Simulation summary

crystal, symmetry, case, functional, remark, volume per atom [Å³ per atom], measured
manganese distannide (MnSn₂), I4/mcm, (110) plane strained biaxially by +2.4%, PBEsol, -, 19.5, "unstrained MnSn2 (I4/mcm): volume 19.94 Å³/atom (157 K, diffraction)"
Al₂Co₅Ni, I4/mmm, -, LDA, -, 10.6, -
niobium arsenide (NbAs), Cmcm, -, r2SCAN+SOC, -, 17.2, NbAs (I41md): volume 17.39 Å³/atom (diffraction)
As₄PbS₈, F4̄3m, at 4.5 GPa, r2SCAN, -, 22.1, -
Be₄HgTe₅, I4̄m2, -, GFN1-xTB (tight binding), -, 23.3, -
In₃Se, R3̄m, -, PBEsol, -, 25.9, -
ZrTe5, Cmcm, +0.75% uniaxial strain along [001], SCAN+rVV10, -, 33.8, -
L12 TiPt₃, -, uniaxially strained by +0.5% along [001], PET-OMAD-S (machine-learned potential), -, 14.8, unstrained TiPt3 (Pm-3m): volume 14.80 Å³/atom (diffraction)
monoclinic iron orthoniobate, P2/c, (001) plane strained biaxially by +1%, r2SCAN, -, 11.0, unstrained FeNbO4 (P2/c): volume 10.82 Å³/atom (diffraction)
C₅H₃At₂N, Fmm2, -, rVV10, -, 16.4, -
Ba₃Pb₂Si₂, Immm, -, PBEsol, -, 33.4, -
HfTiP, P6̄2m, uniaxially strained by +1% along [112̄0], rMS-RPBEl, -, 16.1, -
C₅N₄, R3c, -, HSE06+D3, -, 15.0, -
Pt₃Ni₃Zn₂, Pmmm, -, SevenNet-0 (machine-learned potential), -, 13.5, -
Al₄B₃P₃As₄, R3m, uniaxially strained by +1.5% along [0001], r2SCAN, -, 18.1, -
HfZr₃Si₂C₆, P3m1, -, r2SCAN, -, 14.3, -
Ba₃C, Cmme, -, r2SCAN+D3(BJ), -, 39.7, -
BaIrGe, P4/nmm, -, PBEsol, -, 27.5, -
Li2HgGeS2Se2, Fmm2, -1% biaxial strain in the (001) plane, r2SCAN, -, 22.7, -
BaCaTaNbO₆, F4̄3m, -, HISS+SOC, -, 13.1, -
Mn2Co4AlSi, R-3m, -, HSE06, doubtful, 12.2, -
BaAs₂Cl₈, C2/m, -, HSE06+D3, -, 29.9, -
N-Nb2O5, C2/m, -2% biaxial strain in the (001) plane, PBEsol, -, 13.6, unstrained Nb2O5 (C2/c): volume 11.91 Å³/atom (diffraction)
Ni₆IrCo, P4/mmm, -, PBEsol, -, 10.9, -